First-principles data

A Sn-on-Ge substitution in trigonal GeSi3 in P-3m1 (on 1 of 8 sublattice sites) was studied in r²SCAN, where its computed largest energy gap near the Fermi level equals 0.452 eV and its computed electronic gap between occupied and empty levels equals 0.452 eV. A (11-20) slab of trigonal AsCd2Cl in P3m1 (4.5 Å thin film) was studied in GGA-PBE, where its mean distance to the closest neighbouring atom equals 2.563 Å, its distance between the top and bottom atomic planes of the slab equals 3.361 Å and its minimum atomic pair distance r_min equals 2.534 Å. As measured, bulk PdS2 (Pbca) has a band gap of 0.7 eV. A freestanding sheet of orthorhombic palladium disulfide in Pbca (layer count 1) was studied in rVV10, where its computed electronic band gap equals 1.27 eV. A freestanding sheet of monoclinic Bi2Sb4Te9 in C2/m (layer count 1) was studied in PBE+D3(BJ), where its electron effective mass m* equals 0.10 m_0. A (010) slab of orthorhombic PtNiSi2 (platinum nickel silicide) in Pmn2_1 (16.2 Å thin film) was studied in GGA-PBE, where its surface energy σ equals 1.74 J/m2. Within HSE, a neutral Sc-on-Al antisite in Sc3AlN4 in Pmmm (under +0.75% of biaxial strain in the (100) plane ({110} on the underlying cubic axes), 32-atom cell) is found to have a computed largest energy gap near the Fermi level of 1.208 eV and a computed electronic gap between occupied and empty levels of 1.208 eV. Within GGA-PBE, a Pb-on-Al substitution in rhombohedral Ti2NbRu4Al intermetallic in R-3m (on 1 of 4 sublattice sites) is found to have an energy of substitution of 2.81 eV. Within GGA-PBEsol, orthorhombic Na2CdCl4 (sodium cadmium chloride) in Pbam is found to have an a of 6.977 Å, a b lattice parameter of 11.82 Å, a unit-cell parameter c of 3.912 Å, a density of 3.090 g/cm^3, a mean distance to the closest neighbouring atom of 2.658 Å and a minimum atomic pair distance r_min of 2.566 Å. Within GGA-PBEsol, In substituting for Cd in CdPbSSe in R3m (1 in 7) is found to have an energy of substitution of 0.27 eV. Within MACE-MPA-0 (machine-learned potential), a neutral O monovacancy (site 4 of 8) in monoclinic GeHfO8Zr2 in Pm (pure-element reservoirs, 24-atom supercell) is found to have a ΔE_f of 3.68 eV. Experiment gives undoped BaTiO3 (P4mm) a band gap of 3.05 eV (approximate value). A neutral O monovacancy (site 2 of 2) in hexagonal BTO (periodic cell with 30 atoms) was studied in PBE0 (remark: doubtful: the moment doesn't fit the electron count, so bands are partly filled on this k-mesh), where its computed largest energy gap near the Fermi level equals 2.811 eV, its computed electronic gap between occupied and empty levels equals 0.000 eV, its total spin magnetic moment of the cell equals 1.5 μ_B and its largest local spin magnetic moment μ_spin equals 0.212 μ_B. Within GGA-PBEsol, neutral H at an interstitial site in tetragonal TlInTe5 (thallium indium telluride) in I-4 (periodic cell with 28 atoms) is found to have a maximum change in position of a host atom of 0.213 Å. A (0001) slab of rhombohedral indium(III) sulfide in R-3c (11.7 Å thin film) was studied in PET-OMat-S (machine-learned potential), where its surface energy σ equals 0.08 J/m2. Within GFN1-xTB (tight binding), a sheet of Pt3SeS5 is found to have a computed electronic band gap of 1.43 eV. As measured, PbSe (Fm-3m) has a formation enthalpy of -99.2 kJ/mol (give or take 0.031, by oxide-melt solution calorimetry). Within rev-vdW-DF2, orthorhombic lead selenide in Cmcm is found to have an E_form of -0.53 eV per atom. A (100) slab of orthorhombic WMo intermetallic in Cmmm (6.3 Å thin film) was studied in GGA-PBEsol, where its vacuum work function equals 4.11 eV.